First-principles data

When Rb3MnF6 (space group I4/mmm) is calculated with PET-OMat-S (machine-learned potential) (remark: without LO-TO splitting), the top optical phonon is 559 cm⁻¹.
We ran SevenNet-l3i5 (machine-learned potential) on In1 Li2 Lu1 O4 (space group I-4m2) (in the Li2ScInO4 lattice) (remark: without LO-TO splitting) and found that its top optical phonon is 563 cm⁻¹.
When Al1 As1 Ga1 P1 (space group Pmm2) (biaxially strained by -0.5% in the (001) plane) is calculated with DFT (PBEsol) (remark: without LO-TO splitting), the top optical phonon is 435 cm⁻¹.
When Al3 As4 Ga3 N2 (space group P3m1) is calculated with MACE-MPA-0 (machine-learned potential) (remark: without LO-TO splitting), the top optical phonon is 602 cm⁻¹.
We ran MACE-MPA-0 (machine-learned potential) on Ga1 O7 Sc1 Si2 (space group C2) (remark: without LO-TO splitting) and found that its top optical phonon is 1086 cm⁻¹.
We ran DFT (PBEsol) on Hg1 Se1 Te1 Zn1 (space group P3m1) (biaxially strained by +3% in the (11-20) plane) (remark: without LO-TO splitting) and found that its top optical phonon is 189 cm⁻¹.
When SiGe (space group Imm2) (+1% biaxial strain in the (001) plane) is calculated with Tersoff (force field) (remark: without LO-TO splitting), the top optical phonon is 497 cm⁻¹. As measured, Si0.5Ge0.5 (diamond-type random alloy, Fd-3m) has a highest zone-centre phonon of 490 cm⁻¹ (film, 300 K, Raman scattering).
We ran DFT (PBEsol) on YAlO3 (space group R-3c) (remark: without LO-TO splitting) and found that its top optical phonon is 763 cm⁻¹.
When hcp Ru (space group P63/mmc) (at 4 GPa) is calculated with WC (remark: without LO-TO splitting), the top optical phonon is 277 cm⁻¹.
We ran PET-OMAD-S (machine-learned potential) on zinc-blende GaBi (space group F-43m) (at 2 GPa) (remark: without LO-TO splitting) and found that its top optical phonon is 184 cm⁻¹.
When rhombohedral perovskite CsGeCl3 (biaxially strained by -0.75% in the (0001) plane) is calculated with DFT (PBE) (remark: without LO-TO splitting), the top optical phonon is 225 cm⁻¹. As measured, unstrained CsGeCl3 (R3m) has a highest zone-centre phonon of 237 cm⁻¹ (powder, unpolarised Raman).
We ran PET-OMat-S (machine-learned potential) on InGaPAs (space group R3m) (-1% biaxial strain in the (0001) plane) (remark: without LO-TO splitting) and found that its top optical phonon is 306 cm⁻¹.
When h-MgO (space group P63/mmc) (at 4 GPa) is calculated with rigid-ion Morse (force field) (remark: without LO-TO splitting), the top optical phonon is 638 cm⁻¹. Experimentally, MgO (rocksalt, Fm-3m) at ambient pressure has a highest zone-centre phonon of 396 cm⁻¹ (single crystal, 300 K, infrared spectroscopic ellipsometry).
When Mg3 S1 Se2 (space group P-3m1) is calculated with PET-MAD-S 1.6 (machine-learned potential) (remark: without LO-TO splitting), the top optical phonon is 349 cm⁻¹.
When ScHg3C (space group Pm-3m) is calculated with PET-OMat-S (machine-learned potential) (remark: without LO-TO splitting), the top optical phonon is 264 cm⁻¹.
When Nb1 P2 Ta1 (space group P-6) is calculated with PET-OMAD-S (machine-learned potential) (remark: without LO-TO splitting), the top optical phonon is 420 cm⁻¹.
We ran MACE-MPA-0 (machine-learned potential) on a freestanding sheet of Mo1 Se1 Te1 (remark: without LO-TO splitting) and found that its top optical phonon is 304 cm⁻¹.
We ran MACE-MPA-0 (machine-learned potential) on Al2 Bi1 O6 Ti1 (space group P4/mmm) (remark: without LO-TO splitting) and found that its top optical phonon is 854 cm⁻¹.
When Hf1 Se8 Sn1 W2 (space group C2/m) is calculated with PET-MAD-S 1.6 (machine-learned potential) (remark: without LO-TO splitting), the top optical phonon is 251 cm⁻¹.
When a sheet of NbS2 is calculated with PET-MAD-S 1.6 (machine-learned potential) (remark: without LO-TO splitting), the top optical phonon is 361 cm⁻¹.
We ran rev-vdW-DF2 on Br2 Ge3 I4 (space group P-3m1) (remark: without LO-TO splitting) and found that its top optical phonon is 189 cm⁻¹.
We ran PET-OMat-S (machine-learned potential) on Ge1 Pb2 Si1 (space group R3m) (remark: without LO-TO splitting) and found that its top optical phonon is 274 cm⁻¹.
When zinc blende BeSe is calculated with RPBE (remark: without LO-TO splitting), the top optical phonon is 480 cm⁻¹. Measurements on BeSe (F-43m) find a highest zone-centre phonon of 501 cm⁻¹ (film, Raman scattering).
We ran MACE-MPA-0 (machine-learned potential) on YHF (space group F-43m) (at 12 GPa) (remark: without LO-TO splitting) and found that its top optical phonon is 990 cm⁻¹.